According to vdW-DF3-opt2, AuAlSn in P4_2/mmc, no. 131 (m/n superlattice, m = 1, n = 1) has a density of states within about 0.4 eV of the Fermi level of 0.305 states/eV per atom.
In experiments on LiTiS2 (P-3m1), a = 3.459, c = 6.188 Å (diffraction). According to r2SCAN, 1T-LiTiS2 in P-3m1, no. 164 has a density of 3.111 g/cm³, a mean distance to the nearest neighbour of 2.493 Å, a lattice constant a of 3.441 Å, a lattice constant c of 6.192 Å and a mean distance from Li to its 6 nearest neighbours of 2.572 Å.
According to HSE06, Pt3Rh3Mg4In2 in P4/mmm, no. 123 (m/n superlattice, m = 1, n = 1) has a volume of 16 Å³ per atom.
According to LDA, CrB-type YGe in Cmcm, no. 63 has a density of states within about 0.4 eV of the Fermi level of 0.525 states/eV per atom.
At the HSE06 level, Ni5CuSb2 in R-3m, no. 166 shows a formation energy of -0.2 eV per atom.
At the PBEsol+DMFT level, NbSeSH in R3m, no. 160 (m/n superlattice, m = 1, n = 1) shows a computed band gap of 1.5 eV.
According to MACE-MPA-0 (machine-learned potential), ZrPdCuIn in P4_2/mmc, no. 131 has an elastic constant C44 of 72.06 GPa, a Poisson's ratio (Hill average) of 0.332, a longitudinal speed of sound in a polycrystal of 4.582 km/s, a transverse speed of sound in a polycrystal of 2.298 km/s and an elastic Debye temperature of 295.1 K.
At the HSE06 level, Pd2CuNiIn4Bi2 in P3m1, no. 156 (m/n superlattice, m = 2, n = 2) (remark: doubtful: it includes the strain energy of another functional's geometry) shows a formation energy of -0.2 eV per atom.
At the HSE06 level, NbPt3 in I4/mmm, no. 139 shows a formation energy of -0.8 eV per atom.
In the lab, PtCu3 (Pm-3m) shows a formation enthalpy of -43.2 kJ/mol. At the r2SCAN level, L12 PtCu3 shows a formation energy of -0.2 eV per atom.
According to HLE17, Hf3Zr3Ge2N in P-31m (2 + 2 superlattice) has a density of states within about 0.4 eV of the Fermi level of 0.829 states/eV per atom.
At the HSE06 level, BaAuSn in Pnma shows a formation energy of -0.7 eV per atom.